First-principles data

Co12Hf2P7 (P-6, No. 174), neutral missing phosphorus atom (VP) (site 1 of 3), periodic cell with 42 atoms | LDA | density of states within about 0.4 eV of the Fermi level: 0.814 states/eV per atom | spin polarisation near the Fermi level: -17.18 % | net spin moment of the cell: 12.05 μB | largest spin moment on one atom: 0.971 μB
AgH3NBr(010) slab (P21/m, No. 11), slab thickness = 5.9 Å | vdW-DF2 | electron affinity: 3.3 eV
Au3Pd12Mn (P4/mmm, No. 123), neutral missing gold atom (VAu) (site 2 of 2), periodic cell with 32 atoms | PBEsol (remark: doubtful) | net spin moment of the cell: 9.529 μB
dinickel silicide(10-10) slab (P-62m, No. 189), slab thickness = 22.1 Å | r2SCAN | computed band gap: 0.0 eV [observed: bulk Ni2Si (Pnma): band gap 0 eV (metallic, no gap)]
BiSnSbTe4, neutral missing tin atom (VSn) (site 2 of 2) in a sheet, periodic cell with 28 atoms | HSE06 | computed widest gap near the Fermi level: 0.838 eV | computed gap between filled and empty levels: 0.000 eV
Zn2Ti3N (P4132, No. 213) | rev-vdW-DF2 | density of states within about 0.4 eV of the Fermi level: 0.917 states/eV per atom
ordered W0.75Mo0.25Si2 (P4/mmm, No. 123), titanium replacing molybdenum (TiMo), substitution level 1/4 | r2SCAN+rVV10 | density of states within about 0.4 eV of the Fermi level: 0.160 states/eV per atom
Bi2ZnO6(11-20) slab (P-31m, No. 162), slab thickness = 8.2 Å | r2SCAN+D3(BJ) | computed band gap: 1.0 eV [observed: bulk Bi2ZnO6 (trirutile, P42/mnm): band gap 1.53 eV]
NaNbRhIn (F-43m) | r2SCAN (remark: doubtful) | electron effective mass: 0.20 m_e
W3TiN4 (Imm2, No. 44) | r2SCAN+SOC | density of states within about 0.4 eV of the Fermi level: 0.379 states/eV per atom
Zn5RhY6(010) slab (Cmmm, No. 65), slab thickness = 7.4 Å | HSE06 | computed band gap: 0.0 eV
K4Bi3SbS4Se4 (Cm) | PET-MAD-S 1.6 (machine-learned potential) | shear modulus (Hill average): 18.12 GPa | Young's modulus (Hill average): 44.03 GPa | highest zone-centre vibration of the computed cell: 264.0 cm⁻¹ | Poisson's ratio (Hill average): 0.215 | longitudinal speed of sound in a polycrystal: 3.232 km/s | transverse speed of sound in a polycrystal: 1.948 km/s
ordered Hf0.375Zr0.5Ti0.125N (P3m1, No. 156) | r2SCAN | density of states within about 0.4 eV of the Fermi level: 0.265 states/eV per atom
SnGaPt4 (P4/mmm, No. 123), neutral antisite platinum on the tin sublattice (PtSn), periodic cell with 24 atoms | r2SCAN | mean outward shift of the defect site's first shell of neighbours: -0.026 Å | largest shift of a host atom: 0.028 Å
FeCuCa2O3S(100) slab (P4/nmm, No. 129), slab thickness = 3.7 Å | PBEsol | surface energy: 0.8 J/m2
Ni4Pt8V3Ta (I222, No. 23) | PBEsol | density of states within about 0.4 eV of the Fermi level: 0.888 states/eV per atom | spin polarisation near the Fermi level: 3.27 % | largest spin moment on one atom: 0.414 μB | energy of mixing from TaPt2Ni and VPt2Ni in the I-4m2 structure: 5.837 meV/atom
ordered PdIn0.75Al0.25 (P4/mmm, No. 123) | WC (remark: doubtful) | density of states within about 0.4 eV of the Fermi level: 0.325 states/eV per atom
Mg6Ca3SbP2As3 (P31m, No. 157) | r2SCANh | volume: 23 Å³/atom
IrRuSrSi2 (I-4m2, No. 119) | LDA | density of states within about 0.4 eV of the Fermi level: 0.405 states/eV per atom
iridium(IV) oxide (Pa-3, No. 205), carbon replacing oxygen (CO), substitution level 1/16 | SevenNet-0 (machine-learned potential) | substitution energy: 4.4 eV
TaZr3Se8 (R-3m, No. 166), 2D sheet, thickness 1 layer | HSE06+D3(BJ) (remark: doubtful: it includes the strain energy of another functional's geometry) | formation energy: -1.2 eV/atom
AgIr2Mg6(10-10) slab (P-3m1, No. 164), slab thickness = 7.9 Å | SevenNet-0 (machine-learned potential) | surface energy: 1.1 J/m2
PdCu4O8 (F-43m, No. 216) | MACE-MPA-0 (machine-learned potential) | shear modulus (Hill average): 11.74 GPa | Young's modulus (Hill average): 34.08 GPa | elastic constant C11: 121.1 GPa | elastic constant C12: 115.8 GPa | elastic constant C44: 27.72 GPa | highest zone-centre vibration of the computed cell: 523.2 cm⁻¹
SnMgCs2 (Cmcm, No. 63) | r2SCAN | bulk modulus: 12 GPa
PtNbGe(11-20) slab (P-6m2, No. 187), slab thickness = 8.6 Å | r2SCAN | work function: 4.7 eV
Ni3ZnSi2 (P6/mmm), neutral Si vacancy, 36-atom cell | MGGAC | density of states within about 0.4 eV of the Fermi level: 0.416 states/eV per atom
delafossite silver indium oxide (R-3m, No. 166), zirconium replacing indium (ZrIn), substitution level 1/7 | MACE-MPA-0+D3(BJ) (machine-learned potential) | substitution energy: -4.7 eV
chalcopyrite zinc germanium dinitride | HSE06 | volume: 11 Å³/atom [observed: ZnGeN2 (Pna21): volume 11.40 Å³/atom (diffraction)]
Ga2InN2As (P3m1, No. 156), neutral missing gallium atom (VGa) (next to 1 N), 24-atom simulation cell, with respect to the elemental phases | PBEsol | formation energy: 1.3 eV
Nb11Ta, (001)-oriented film, film thickness ~15 Å | HSEsol | work function: 3.6 eV
ordered Ga0.25Al0.75P0.75As0.25 (Amm2, No. 38), neutral antisite gallium on the aluminum sublattice (GaAl) (next to 1 As and 3 P), 32-atom simulation cell, with respect to the elemental phases | r2SCAN | formation energy: 0.4 eV
Al3TeSe3 (Pm, No. 6) | rev-vdW-DF2 | density of states within about 0.4 eV of the Fermi level: 0.194 states/eV per atom | energy of mixing from Al3Se4 and Al3Te4 in the R-3m structure: 20.27 meV/atom